compound, space group, system, theory, remark, "calculated direct gap E_g,dir [eV]", observed
IrCoCl6, C2, "freestanding sheet, 2 layers thick", HSE06, -, 2.439, -
SnGeSeTe, Pmc21, "freestanding sheet, 2 layers thick", GLLB-SC, -, 1.479, -
ZnO, -, "(10-10) film, about 11 Å thick", PBE, -, 0.912, -
GaInAsSb, P3m1, "(11-20) facet, 8.7 Å slab", PBE+D4, -, 0.959, -
2H-WTe2, P63/mmc, -, HSE06, -, 1.462, -
SnPb4S4Se, I4mm, -, vdW-DF, -, 0.547, -
Sn2SeTe, R-3m, "(11-20) facet, 8.7 Å slab", GLLB-SC, -, 1.481, -
hexagonal GeO2, -, "(0001) facet, 5.6 Å slab", HSE06, -, 3.713, "bulk GeO2 (hexagonal, quartz type, P3121): band gap 6.6 eV"
sinoite (Si2N2O), -, "(010) facet, 11.0 Å slab", HSE06@PBE, -, 4.741, -
PaSb2, -, "(100)-oriented film, ≈9-Å-thick layer", PBEsol, doubtful: the gap is so narrow that the bands may be crossed or inverted, 0.089, -
rutile SnO2, -, "(100) facet, 12.1 Å slab", MS2, -, 1.648, "bulk SnO2 (tetragonal, P42/mnm): band gap 3.6 eV"
MoWO6, Pmn21, -, rev-vdW-DF2, -, 2.172, -
SnHfO3, R-3, "sheet, 2 layers", r²SCAN+rVV10, -, 3.715, -
GeSiO4, P-421m, "(100) facet, 6.5 Å slab", PBEsol, -, 3.040, -
ZrHfSr2O6, P21/c, "(001) facet, 8.8 Å slab", r²SCAN+rVV10, -, 4.026, -
GeBi2S2Te2, R3m, -, HSEsol, -, 1.282, -
Si3GeSn2, Imm2, "(100) surface, 4.1 Å film, hydrogen-capped", HSE06, -, 2.181, -
Ge3SSeTe, P3m1, "(11-20) facet, 7.9 Å slab", r²SCAN, "doubtful: the cells may differ in a second way, such as a distortion that only some of them made, so their differences needn't come from the stated change", 0.979, -
rock salt PbTe, Fm-3m, "(001) facet, 6.4 Å slab", HSEsol, -, 1.626, "bulk PbTe (rocksalt, Fm-3m): smallest direct gap 0.32 eV (300 K)"
ZnHgMgS3, P3m1, -, HSE06@PBE, -, 1.909, -
high-temperature clinoenstatite (MgSiO3), C2/c, "(001) facet, 7.4 Å slab", HSE06@PBE, -, 5.132, "bulk MgSiO3 (enstatite, Pbca): band gap 8.8 eV (300 K, normal-incidence specular reflectance)"
3C-AlN, -, "(110) facet, 12.4 Å slab", BLYP, -, 3.184, "AlN (F-43m): smallest direct gap 5.93 eV (film, spectroscopic ellipsometry)"
SnGeTe2, Cm, "(010) facet, 4.3 Å slab", HSE03, -, 0.937, -
Al5P3As2, R3m, "(11-20) surface, 3.9 Å film", HSEsol, -, 2.898, -
Ge-I, -, "(311) facet, H-capped slab of thickness 8.7 Å", PBEsol, -, 1.425, -
1T-PtSe2, P-3m1, "sheet, 1 layer", r²SCAN, -, 1.773, -
Pt2Ti2GeSi, R3m, -, r²SCANh, -, 2.018, -
Ge2N2O, Cmc21, "(010) facet, 5.8 Å slab", HSE06@PBE, -, 2.686, -
B1 LiCl, -, "(001) facet, 10.2 Å slab", HSE06@PBE, -, 7.153, "bulk LiCl (Fm-3m): band gap 9.5 eV (approximate, exciton absorption not clearly separated, optical absorption)"
AlB2P3, P3m1, -, RPBE, -, 1.532, -
BiSbSeTe2, R3m, "sheet, 1 layer", HSE06, -, 1.329, -
Ga2TeSe, R3m, "freestanding sheet, 3 layers thick", LDA, -, 0.641, "GaTe0.5Se0.5 (alloy, monoclinic, C2/m): band gap 1.8 eV (nanostructure, photoluminescence)"